formula & symmetry & case & method & calculated Eg [eV] & lab value \\
\hline
CaZn & Pm3̄m, cubic & (101)-oriented surface, 10.2 Å film & DFT-r2SCAN & 0.00 & - \\
Au₇Ca₃Pd₂ & C2/m, monoclinic & (100)-oriented surface, 9.0 Å film & MS0 & 0.00 & - \\
BaMgGe & P213 & (110) surface, 5.1 Å film & vdW-DF-C09 & 0.59 & - \\
NaGaAs & C2/m & (001) surface, 7.1 Å film & DFT-HSE06 & 1.07 & - \\
As₂Nb & C2/m, monoclinic & (100)-oriented surface, 16.3 Å film & DFT-HSE06 & 0.00 & bulk As2Nb (C2/m): band gap 0 eV (a metal, no gap) \\
La₂Mg & Cmcm, orthorhombic & (001)-oriented surface, 8.6 Å film & SCAN+rVV10 & 0.00 & - \\
ScSCl & Pmmn & sheet, 1 layer & DFT-PBEsol & 2.06 & - \\
Mo2GaC & R3m & (11-20) surface, 9.0 Å film & DFT-HSE06 & 0.00 & bulk Mo2GaC (P63/mmc): band gap 0 eV (a metal, no gap) \\
Mg₄Sr & I4/m, tetragonal & (110)-oriented surface, 5.1 Å film & DFT-HSE06 & 0.00 & - \\
CaCl₂HgO₂Pb & Cm, monoclinic & - & DFT-r2SCAN & 3.19 & - \\
Hf₃In₃Ti₂ & P6₃/mcm, hexagonal & - & DFT-HSE06 & 0.00 & - \\
CsRbCd2P2 & P-3m1 & (11-20) surface, 4.4 Å film & mBEEF & 1.21 & - \\